{"compound": "YPt2Au3", "space_group": "P-62m", "method": "r²SCAN", "calculated band gap [eV]": 0.00}
{"compound": "AlB2-type YB2", "space_group": "P6/mmm, hexagonal", "method": "r²SCAN", "calculated band gap [eV]": 0.00, "measured": "band gap 0 eV (metallic, no gap)"}
{"compound": "CdZn4Se5", "space_group": "I-4, tetragonal", "method": "DD-RSH-CAM with spin-orbit coupling", "calculated band gap [eV]": 2.69, "measured": "Cd0.2Zn0.8Se (alloy, zincblende, F-43m): band gap 2.37 eV (film, 300 K, spectroscopic ellipsometry)"}
{"compound": "Na2Se2O7", "space_group": "P-1, triclinic", "method": "G0W0 with spin-orbit coupling", "calculated band gap [eV]": 6.85}